Computed values

orthopyroxene-type MnGeO3; HSE06 hybrid DFT (remark: in its own antiferromagnetic order); net magnetic moment μ: 0.00 μ_B/atom
VCl3 (vanadium chloride) (R-3); vdW-DF2; net magnetic moment μ: 0.50 μ_B/atom
MnPSe3 (R-3); r²SCAN+D3 (remark: D3 may have made this false; in its own antiferromagnetic order); net magnetic moment μ: 0.00 μ_B/atom
Fe-Al compound FeAl (Pm-3m); vdW-DF2; net magnetic moment μ: 0.33 μ_B/atom
Mn2Al3Si3O11(OH)3 (P21/m); r2SCAN meta-GGA (remark: in its own antiferromagnetic order); net magnetic moment μ: 0.00 μ_B/atom
BiMn2O5 (bismuth manganese oxide) (Pbam); optB86b-vdW (remark: in its own antiferromagnetic order); net magnetic moment μ: 0.00 μ_B/atom
Zr5Ge3 (P63/mcm); r²SCAN+D3; net magnetic moment μ: 0.00 μ_B/atom
K2EuSiSe5 (P21/c); DFT (PBE) (remark: in its own antiferromagnetic order); net magnetic moment μ: 0.00 μ_B/atom
TiNiSb (titanium nickel antimonide) (F-43m); revPBE+D3; net magnetic moment μ: 0.00 μ_B/atom
Magnéli phase V5O9 (P-1); vdW-DF3-opt2; net magnetic moment μ: 0.50 μ_B/atom
MnBr2 (manganese bromide) (P-3m1); revPBE (remark: it relaxed far from the starting structure; in its own antiferromagnetic order); net magnetic moment μ: 0.00 μ_B/atom
CsCeCdSe3 (Cmcm); revPBE (remark: in its own antiferromagnetic order); net magnetic moment μ: 0.00 μ_B/atom
GdN (Fm-3m); r²SCAN+rVV10; net magnetic moment μ: 3.50 μ_B/atom; vs measured: saturation moment per atom = 3.3 μB (0 K)
spinel ZnCr2Se4; r²SCANh; net magnetic moment μ: 0.86 μ_B/atom; vs measured: saturation moment per atom = 0.8571 μB (spinel, 2 K, magnetisation)
hcp Gd (P63/mmc); vdW-DF2 (remark: in its own antiferromagnetic order); net magnetic moment μ: 0.00 μ_B/atom; vs measured: saturation moment per atom = 7.63 μB (0 K)
D8m V5Si3; RPBE; net magnetic moment μ: 0.00 μ_B/atom
kieserite-type FeSO4·H2O; vdW-DF2 (remark: in its own antiferromagnetic order); net magnetic moment μ: 0.00 μ_B/atom
NiO (nickel oxide) (Fm-3m); BLYP (remark: in its own antiferromagnetic order); net magnetic moment μ: 0.00 μ_B/atom
Fe4O5 (iron oxide) (Cmcm); PBE+U (remark: in its own antiferromagnetic order); net magnetic moment μ: 0.00 μ_B/atom
CrP4 (chromium phosphide) (C2/c); MS2 (remark: in its own antiferromagnetic order); net magnetic moment μ: 0.00 μ_B/atom
Sc-Co compound Sc2Co (I4/mcm); HSE06+D3 (remark: in its own antiferromagnetic order); net magnetic moment μ: 0.00 μ_B/atom
hcp Tb; optB88-vdW (remark: 4f moments left out); net magnetic moment μ: 0.00 μ_B/atom; vs measured: saturation moment per atom = 9.24 μB (extrapolated to 0 K)
full-Heusler Co2FeGe; HSE06+D3; net magnetic moment μ: 1.50 μ_B/atom; vs measured: saturation moment per atom = 1.385 μB (full-Heusler)
Fe7C3 (iron carbide) (Pnma); r²SCANh; net magnetic moment μ: 1.69 μ_B/atom